{"formula": "wolframite-type GaTaO4", "sg": "P2/c", "case": "sodium on the tantalum site (NaTa), 1/8 substitution", "xc": "DFT-HSE06", "computed widest gap in the density of states around EF [eV]": 2.668, "computed energy gap between occupied and unoccupied states [eV]": 0.090, "total magnetization of the cell [Bohr magnetons]": 4, "largest local spin magnetic moment μ_spin [Bohr magnetons]": 0.800, "measured": "undoped GaTaO4 (P2/c): band gap 4.61 eV (powder, diffuse reflectance)"}
{"formula": "rhombohedral Ga2Al3BN6", "sg": "R3", "case": "neutral aluminum vacancy defect (VAl), 48-atom supercell", "xc": "optB88-vdW", "computed widest gap in the density of states around EF [eV]": 2.427, "computed energy gap between occupied and unoccupied states [eV]": 0.472}
{"formula": "CsKSeF6", "sg": "P312", "case": "neutral Se interstitial, 27-atom cell", "xc": "DD-r2SCANH", "remark": "doubtful", "computed widest gap in the density of states around EF [eV]": 4.884}
{"formula": "monoclinic Hf3N2O3", "sg": "Cm", "xc": "DFT-HSE06", "computed widest gap in the density of states around EF [eV]": 4.424, "computed energy gap between occupied and unoccupied states [eV]": 4.424}
{"formula": "Sn2Si3C2Ge3", "sg": "C2", "case": "neutral Ge-on-C antisite, 30-atom cell", "xc": "DFT-HSE06", "computed widest gap in the density of states around EF [eV]": 0.529, "computed energy gap between occupied and unoccupied states [eV]": 0.529}
{"formula": "Sn3Si13", "sg": "Cm", "case": "As substituting for Si (site 5 of 13), 1 in 26", "xc": "MS2", "computed widest gap in the density of states around EF [eV]": 0.348, "computed energy gap between occupied and unoccupied states [eV]": 0.000}
{"formula": "tetragonal SrTiO3", "sg": "I4/mcm", "case": "Bi substituting for Ti, 1 in 8", "xc": "HLE17", "computed widest gap in the density of states around EF [eV]": 0.825, "computed energy gap between occupied and unoccupied states [eV]": 0.000, "measured": "undoped SrTiO3 (perovskite, I4/mcm): band gap 3.26 eV (single crystal, 3 K, optical absorption)"}
{"formula": "Cd3ZnS4", "sg": "Pm", "case": "neutral S vacancy (site 6 of 8), 32-atom cell", "xc": "DD-r2SCANH", "computed widest gap in the density of states around EF [eV]": 2.737, "computed energy gap between occupied and unoccupied states [eV]": 2.737}
{"formula": "Cd5B3O9F", "sg": "Cm", "case": "neutral O vacancy (site 1 of 5), 36-atom cell", "xc": "EV93", "computed widest gap in the density of states around EF [eV]": 2.124, "computed energy gap between occupied and unoccupied states [eV]": 2.124}
{"formula": "orthorhombic SnGe3O8", "sg": "Pmmm", "case": "silicon on the germanium site (SiGe) (site 3 of 3), 1/9 substitution", "xc": "DFT-r2SCAN", "computed widest gap in the density of states around EF [eV]": 2.109, "computed energy gap between occupied and unoccupied states [eV]": 2.109}
{"formula": "triclinic Sn3Ge6Si14P", "sg": "P1", "case": "two solute atoms far from each other", "xc": "DFT-HSE06", "computed widest gap in the density of states around EF [eV]": 0.619, "computed energy gap between occupied and unoccupied states [eV]": 0.000}
{"formula": "tetragonal BaSrAg2Te2F2", "sg": "P4mm", "case": "calcium on the strontium site (CaSr), 1/4 substitution", "xc": "DFT-HSE06", "computed widest gap in the density of states around EF [eV]": 2.260, "computed energy gap between occupied and unoccupied states [eV]": 2.260}
{"formula": "perovskite SrSnO3", "sg": "Pnma", "case": "niobium on the tin site (NbSn), 1/8 substitution", "xc": "vdW-DF", "computed widest gap in the density of states around EF [eV]": 2.215, "computed energy gap between occupied and unoccupied states [eV]": 0.000, "measured": "undoped SrSnO3 (Pnma): band gap 4.16 eV"}
{"formula": "monoclinic aluminum tin tungsten oxide (Al2SnWO8)", "sg": "Cm", "xc": "DD-RSH-CAM", "computed widest gap in the density of states around EF [eV]": 5.057, "computed energy gap between occupied and unoccupied states [eV]": 5.057}
{"formula": "OsSi2", "sg": "Cmce", "case": "Mn substituting for Os (site 2 of 2), 1 in 8", "xc": "DD-RSH-CAM", "computed widest gap in the density of states around EF [eV]": 0.382, "computed energy gap between occupied and unoccupied states [eV]": 0.382, "total magnetization of the cell [Bohr magnetons]": 1, "largest local spin magnetic moment μ_spin [Bohr magnetons]": 3.169, "measured": "undoped OsSi2 (orthorhombic, Cmce): band gap 1.4 eV"}
{"formula": "rhombohedral bismuth indium oxide (BiInO3)", "sg": "R3c", "xc": "mTASK", "computed widest gap in the density of states around EF [eV]": 4.556, "computed energy gap between occupied and unoccupied states [eV]": 4.556}
{"formula": "monoclinic Ag2In2Se3Te", "sg": "C2", "case": "arsenic on the tellurium site (AsTe), 1/4 substitution", "xc": "r2SCAN+rVV10", "computed widest gap in the density of states around EF [eV]": 0.344, "computed energy gap between occupied and unoccupied states [eV]": 0.000}
{"formula": "rhombohedral GeSb2Te4", "sg": "R3m", "case": "silver on the antimony site (AgSb) (site 2 of 2), 1/8 substitution", "xc": "mBEEF", "computed widest gap in the density of states around EF [eV]": 0.398, "computed energy gap between occupied and unoccupied states [eV]": 0.000}
{"formula": "rhombohedral francium sodium copper phosphide (FrNa2Cu3P2)", "sg": "R-3m", "case": "rubidium on the francium site (RbFr), 1/4 substitution", "xc": "DFT-HSE06", "computed widest gap in the density of states around EF [eV]": 1.193, "computed energy gap between occupied and unoccupied states [eV]": 1.193}
{"formula": "KAgRuCl6", "sg": "P312", "case": "neutral K interstitial, 27-atom cell", "xc": "r2SCAN+rVV10", "computed widest gap in the density of states around EF [eV]": 1.214, "computed energy gap between occupied and unoccupied states [eV]": 0.103}
{"formula": "Zn2HfO4", "sg": "Imma", "xc": "DFT-HSE06", "computed widest gap in the density of states around EF [eV]": 3.927, "computed energy gap between occupied and unoccupied states [eV]": 3.927}
{"formula": "Mg2MnSe3", "sg": "Cm", "case": "neutral Mn vacancy, 30-atom cell", "xc": "DD-r2SCANH", "remark": "not the ground state", "computed widest gap in the density of states around EF [eV]": 2.489, "total magnetization of the cell [Bohr magnetons]": 18, "largest local spin magnetic moment μ_spin [Bohr magnetons]": 4.495}
{"formula": "monoclinic MgZn7Se2Te6", "sg": "Cm", "case": "B replacing Zn (site 6 of 7), 1-in-14 replacement", "xc": "DFT-HSE06", "computed widest gap in the density of states around EF [eV]": 1.595, "computed energy gap between occupied and unoccupied states [eV]": 0.000}
{"formula": "monoclinic Hg3Zn5S4Te4", "sg": "Pm", "case": "neutral sulfur on the tellurium site (STe) (site 3 of 4), 32-atom supercell", "xc": "DFT-HSE06", "computed widest gap in the density of states around EF [eV]": 0.673, "computed energy gap between occupied and unoccupied states [eV]": 0.673}